When AlGaAsSb (space group P3m1) is calculated with DFT (PBEsol), the unit cell dimension a is 4.174 Å, the c-axis lattice parameter is 6.887 Å, the mass density is 4.689 g/cm3 and the avg. NN distance rNN is 2.521 Å. We ran DFT (PBE) on Al2GaN2P (space group P21) (uniaxial strain ε = +2% along [100]) and found that its distance from P to its farthest first-shell neighbor is 2.371 Å and its avg. transverse strain εT is -0.517 %. When Ni5Co6Ru3 (space group P3m1) is calculated with DFT (PBEsol), the heat of formation is 0.1 eV per atom. We ran PET-OMat-S (machine-learned potential) on InBSb2 (space group P3m1) and found that its G_VRH is 15.39 GPa, its VRH Young's modulus is 41.50 GPa, its single-crystal elastic constant C11 is 57.40 GPa, its single-crystal elastic constant C12 is 25.13 GPa, its single-crystal elastic constant C13 is 50.44 GPa and its single-crystal elastic constant C33 is 98.87 GPa. We ran DFT (PBE) on BaCaGe2O6 (space group P4/mmm) and found that its calculated electronic band gap is 0.0 eV. When CoAuAl6 (space group P-6m2) is calculated with DFT (PBE), the N(E) within ~0.2 eV of EF is 0.570 states/eV per atom. We ran PET-MAD-S 1.6 (machine-learned potential) on 9R Li (space group R-3m) (+1% uniaxial strain along [0001]) and found that its softest optical mode frequency at q = 0 (negative if unstable) is 106.8 cm^-1. When InAl2P2As (space group P3m1) (+2.25% shear strain between [1-100] and [11-20]) is calculated with DFT (PBE), the softest optical mode frequency at q = 0 (negative if unstable) is 54.93 cm^-1. We ran PET-OMat-S (machine-learned potential) on TiNbO4 (space group P-4m2) (at 3 GPa) and found that its mean atomic volume is 10 Å^3/atom. We ran vdW-DF-C09 on Al2TiLa3O9 (space group P4/mmm) and found that its heat of formation is -3.6 eV per atom. We ran PET-OMat-S (machine-learned potential) on Sn4Co7 (space group P-6m2) and found that its G_VRH is 43.89 GPa, its VRH Young's modulus is 118.3 GPa, its single-crystal elastic constant C11 is 212.0 GPa, its single-crystal elastic constant C12 is 121.5 GPa, its single-crystal elastic constant C13 is 65.82 GPa and its single-crystal elastic constant C33 is 237.3 GPa. We ran TPSS on BaSrTi2O6 (space group Pm) (+2.4% biaxial strain in the (100) plane, other dimensions held) and found that its calculated Eg (direct) is 2.512 eV. In the lab, BaSrTi2O6 (alloy, Pm-3m) shows a smallest direct gap of 3.96 eV (film, optical transmittance). We ran PBE+U on NiTl4F7 (space group F-43m) and found that its heat of formation is -1.9 eV per atom. When AlCoRuTa (space group P4mm) is calculated with MACE-MPA-0 (machine-learned potential), the heat of formation is -0.5 eV per atom. We ran r2SCAN meta-GGA on LiSbSe2 (space group I41/amd) (-0.75% biaxial strain in the (100) plane) and found that its c-axis lattice parameter is 11.38 Å, its mass density is 5.256 g/cm3, its avg. NN distance rNN is 2.807 Å, its shortest bond length from Se to its first coordination sphere is 2.807 Å, its distance from Se to its farthest first-shell neighbor is 2.859 Å and its strain perpendicular to the (100) plane is 0.221 %. We ran DFT (PBE) on Ta3MnLi2O8 (space group R3m) (uniaxial strain ε = +3% along [0001]) and found that its mean atomic volume is 12 Å^3/atom. When Cd2Pb3Se2Te3 (space group Cm) is calculated with r2SCAN meta-GGA, the calculated Eg (direct) is 1.460 eV. When Ni3Pt3CoPd (space group P-4m2) is calculated with r2SCAN meta-GGA, the magnetization M is 0.7 μB per atom. We ran DFT (PBE) on PtTiSi2 (space group Pmmm) and found that its mean atomic volume is 14 Å^3/atom. We ran PET-OMat-S+D3(BJ) (machine-learned potential) on TiZrHf2S8 (space group P2/m) (+4.5% axial strain along [010] at fixed cross-section) and found that its softest optical mode frequency at q = 0 (negative if unstable) is -95.18 cm^-1. We ran DFT (PBE) on SnGe5 (space group C2/m) (-0.5% biaxial strain in the (001) plane) and found that its mean atomic volume is 26 Å^3/atom. When Sc2TaNbO8 (space group P2) (+1.2% uniaxial strain along [100]) is calculated with MACE-MPA-0 (machine-learned potential), the mean atomic volume is 12 Å^3/atom. When quicklime (CaO) (pressurized to 3 GPa) is calculated with PBE+D3(BJ), the calculated Eg (direct) is 3.984 eV. As measured, CaO (NaCl structure, Fm-3m) at ambient pressure has a smallest direct gap of 6.88 eV (2 K, at X). When In6Se7 (space group P21/m) (-2.25% biaxial strain parallel to (100)) is calculated with DFT (PBEsol), the distance from Se to its farthest first-shell neighbor is 3.051 Å and the strain perpendicular to the (100) plane is 2.029 %. When PdCo6 (space group P-3m1) (+1.5% biaxial strain parallel to (0001)) is calculated with PET-OMat-S (machine-learned potential), the energy relative to the unstrained structure is 5.808 meV per atom and the ⟨σ∥⟩ (tension positive) is 5.184 GPa. When a two-dimensional structure of titanium diselenide (TiSe2) (-1.5% in-plane biaxial strain) is calculated with vdW-DF-cx, the softest optical mode frequency at q = 0 (negative if unstable) is 118.5 cm^-1. When Cd3Mg (space group Pm-3m) is calculated with PET-MAD-S 1.6 (machine-learned potential), the mean atomic volume is 21 Å^3/atom. As measured, Cd3Mg (P63/mmc) has a volume of 21.22 Å³/atom (diffraction). We ran rigid-ion Morse (force field) on polar orthorhombic zirconium dioxide (+1% biaxial strain parallel to (100)) and found that its energy relative to the unstrained structure is 3.781 meV per atom and its ⟨σ∥⟩ (tension positive) is 5.263 GPa. We ran DFT (PBE) on BiFeO2S (space group P4mm) (remark: not the ground state) and found that its heat of formation is -0.9 eV per atom. We ran rVV10 on PtTaSe4 (space group P2/m) and found that its mean Ta-site bond distance (CN = 6) is 2.631 Å. When Ge3As4 (space group I-43d) (-1.6% biaxial strain parallel to (001)) is calculated with DFT (PBEsol), the mass density is 5.569 g/cm3, the avg. NN distance rNN is 2.477 Å, the shortest bond length from Ge to its first coordination sphere is 2.476 Å, the distance from Ge to its farthest first-shell neighbor is 2.481 Å and the strain perpendicular to the (001) plane is 3.124 %. When nickel(II) oxide (NiO) (space group P42/mmc) is calculated with rigid-ion Morse (force field) (remark: without LO-TO splitting), the ω_max(Γ) is 782 cm^-1. When NiO (R-3m) is measured, the highest zone-centre phonon is 398.6 cm⁻¹ (295 K, infrared reflectivity).